{"compound": "V2PtTe6", "system": "2D sheet", "method": "MS-B86bl", "density of states within about 0.4 eV of the Fermi energy [states/eV per atom]": 0.466, "spin polarization near EF [%]": 43.97, "largest atomic spin magnetic moment [μ_B]": 1.618}
{"compound": "PdAuBi6", "space_group": "R-3", "system": "(11-20) surface, 3.5 Å film", "method": "r²SCAN", "electron work function [eV]": 4.54}
{"compound": "monoclinic TiHfS2Se2", "space_group": "Pm, monoclinic", "method": "LDA", "density of states within about 0.4 eV of the Fermi energy [states/eV per atom]": 0.240}
{"compound": "monoclinic Pt2WMoNbSi6", "space_group": "Cm, monoclinic", "method": "r²SCAN", "atomic volume [Å^3/atom]": 14.5}
{"compound": "Ti2MoSb", "space_group": "P4/mmm", "method": "GGA-PBEsol", "Debye temperature from elastic wave velocities [K]": 386.1}
{"compound": "Hf3Ru4Ge", "space_group": "Pmmm", "method": "r²SCAN", "density of states within about 0.4 eV of the Fermi energy [states/eV per atom]": 0.231}
{"compound": "triclinic Ga2HgTe2Se2", "space_group": "P1, triclinic", "method": "vdW-DF3-opt1", "remark": "doubtful: it includes the strain energy of another functional's geometry", "formation energy per atom [eV per atom]": -0.34}
{"compound": "Co2N", "space_group": "P-31m", "system": "(11-20) surface, 6.9 Å film", "method": "GGA-PBEsol", "remark": "doubtful", "density of states within about 0.2 eV of the Fermi energy [states/eV per atom]": 1.202, "spin polarization near EF [%]": -25.88, "largest atomic spin magnetic moment [μ_B]": 0.943}
{"compound": "(11-20)-oriented rhombohedral ZnNiCaSr surface", "space_group": "R3m, rhombohedral", "system": "thickness t = 8.3 Å", "method": "r²SCAN", "remark": "doubtful", "density of states within about 0.2 eV of the Fermi energy [states/eV per atom]": 0.535}
{"compound": "tetragonal Pd5MgSrP2", "space_group": "P4/mmm, tetragonal", "system": "neutral magnesium-on-phosphorus antisite (Mg_P), pure-element reservoirs, 36-atom supercell", "method": "GGA-PBEsol", "formation enthalpy [eV]": 1.73}
{"compound": "(11-20)-oriented rhombohedral ordered In0.5Ga0.5F3 surface", "space_group": "R-3, rhombohedral", "system": "thickness t = 12.9 Å", "method": "HSE", "theoretical energy band gap [eV]": 5.43}
{"compound": "marcasite FeS2", "system": "neutral vacant sulfur site (Va_S), in the iron-rich limit, using a cell of 24 atoms", "method": "GGA-PBEsol", "formation enthalpy [eV]": 2.38}
{"compound": "(10-10)-oriented hexagonal MnGe surface", "space_group": "P6/mmm, hexagonal", "system": "thickness t = 11.6 Å", "method": "HISS", "net magnetic moment μ [μB/atom]": 1.85}
{"compound": "orthorhombic SnGe13", "space_group": "Imm2, orthorhombic", "system": "neutral tin-on-germanium antisite (Sn_Ge) (site 6 of 7), cell size N_atoms = 28", "method": "r²SCAN", "density of states within about 0.4 eV of the Fermi energy [states/eV per atom]": 0.026}
{"compound": "trigonal Sn2InAg5Au4", "space_group": "P3m1, trigonal", "system": "neutral vacant gold site (Va_Au) (site 1 of 4), cell size N_atoms = 48", "method": "r²SCAN", "average nearest-neighbor outward relaxation at the defect site [Å]": -0.056, "largest atomic shift in the host crystal [Å]": 0.127}
{"compound": "3R-WS2", "system": "2D sheet, 1-layer slab", "method": "r2SCAN+rVV10", "valence band maximum below the vacuum level [eV]": 5.94, "measured": "WS2 (R3m): ionisation energy 5.74 eV (film, 1 layer)"}